DFT results

Q: What does DFT-r2SCAN give for Ga₂Mn (P1̄)?
A: The ΔE_f is -0.10 eV/atom.

Q: What does r2SCAN, from the optical spectrum give for CuAlOTe (P4/nmm)?
A: The Drude plasma frequency is 4.81 eV.

Task: estimate the Meep, on r2SCAN result for Ni₄La₃As₄ (Immm).
Answer: photomask dense-line image contrast 94.7 % and reticle-induced offset in best focus between two pitches 6.4 nm

Q: What does DFT-HSE06 give for Suzuki-type MgLi₆Br₈?
A: The HSE06 maximum zone-center phonon frequency without the non-analytical term correction is 350 1/cm, the IR intensity of the strongest mode (HSE06) is 4004 km/mol per formula unit, the total IR intensity per unit volume (HSE06) is 14.79 km/mol per Å³, the HSE06 IR intensity ratio I_max/ΣI is 81 % and the position of the strongest IR peak (HSE06) is 138 1/cm.

Task: estimate the DFT-HSE06 result for Zn₃SeS₂ (Cc).
Answer: theoretical energy band gap 3.05 eV

Q: What does Eliashberg theory (on r2SCAN's linear response, with PBEsol's spin-orbit correction) give for Ni₆MoTa (Pmm2)?
A: The γ (r2SCAN, with SOC correction if any) is 15.44 mJ/(mol K²), the anisotropic Migdal–Eliashberg critical temperature T_c (r²SCAN, SOC-corrected where applicable) is 0.0 K, the λ_e-ph is 0.26, the superconducting critical temperature T_c from the isotropic Eliashberg equations is 0.0 K, the product λ⟨ω²⟩ of EPC constant and mean square phonon frequency in r2SCAN, with any SOC correction is 144 meV² and the ω_log (r2SCAN, with any SOC correction) is 21.2 meV.

In the lab, MgO (Fm-3m) shows a highest zone-centre phonon of 401 cm⁻¹ (rocksalt, powder, IR absorption).
Task: estimate the DFT-HSE06 result for MgO (Fm3̄m) (remark: without LO-TO splitting).
Answer: ω_max(Γ) 393 1/cm

Q: What does Boltzmann equation in PET-MAD, on a structure that the potential relaxed and DFT didn't give for HgCu₂SiSe₃S (Cm) (temperature: 300)?
A: The average lattice thermal conductivity at room temperature from the Boltzmann transport equation with a machine-learned potential is 1.15 W/m·K, the maximum directional lattice thermal conductivity κ_lat at room temperature (BTE with MLIP force constants) is 1.21 W/m·K, the lattice thermal conductivity along the least conductive direction at room temperature (BTE, machine-learned potential) is 1.03 W/m·K, the κ_L anisotropy (max/min) at room temperature from the phonon BTE with an ML potential is 1.18, the κ_L,avg (300 K, isotopically pure, BTE, MLIP) is 1.16 W/m·K and the average fractional linewidth Γ/ω at room temperature from the phonon BTE with an ML potential is 4.57 %.